Computed values

Tl₄CdI₆ (P4/mnc) by revPBE+D3 => V/N 37 Å³/atom; vs measured: volume 37.12 Å³/atom (diffraction)
β-MnS (F4̄3m) by MS2 => enthalpy of formation -0.8 eV per atom; vs measured: formation enthalpy -1.03 eV/atom (β, sphalerite, 298 K)
CeCo3B2 (P6/mmm) by AM05 => enthalpy of formation -0.5 eV per atom
Cs5P5Se12 (P-4) by r2SCAN+rVV10 => lattice parameter a 13.877 Å, lattice constant c 7.524 Å; vs measured: a = 13.968, c = 7.546 Å (292 K, diffraction)
Rb2Cu2TiS4 (P42/mcm), on the r2SCAN structure by mTASK => calculated min. direct gap 2.51 eV
fluorite-type SrCl₂ (Fm3̄m) by DFT (r2SCAN) => frequency of the q = 0 transverse optical mode 140 1/cm; vs measured: zone-centre TO phonon 141 cm⁻¹ (fluorite, single crystal, infrared)
InI (Cmcm) by vdW-DF-cx => enthalpy of formation -0.5 eV per atom; vs measured: formation enthalpy -116.3 kJ/mol (298 K)
GdScO₃ (Pnma) by r2SCAN0 => enthalpy of formation -3.9 eV per atom
rock-salt BaTe (Fm-3m) by DFT (PBEsol) => enthalpy of formation -1.8 eV per atom; vs measured: formation enthalpy -269.6 kJ/mol
antifluorite Na2S (Fm-3m) by hybrid DFT (HSE06) => lattice parameter a 6.520 Å; vs measured: a = 6.539 Å (antifluorite)
ZnSO4·7H2O (P212121) by revPBE+D3 => enthalpy of formation -1.1 eV per atom; vs measured: formation enthalpy -735.6 kcal/mol for ZnSO4(H2O)7, or -1.181 eV/atom (goslarite, 298 K)
bromellite (BeO) by DFT (LDA) => elastic constant C33 506 GPa, elastic constant C44 145 GPa, elastic constant C66 165 GPa; vs measured: C33 494 GPa (bromellite, 298 K), C44 147.7 GPa (wurtzite, 298 K, ultrasonic), C66 152 GPa (single crystal)
perovskite KMgF3 (Pm-3m) by revPBE+D3 => lattice parameter a 4.047 Å; vs measured: a = 3.99 Å (cubic perovskite)
cubic perovskite CsCaCl3 (Pm-3m) by MS2 => V/N 32 Å³/atom
tetragonal TiRh by vdW-DF-cx => spin moment per Ti atom 0.00 μ_B
RbCoF3 (Pm-3m) by revTPSS (remark: in its own antiferromagnetic order) => magnetic moment per atom 0.0 μB per atom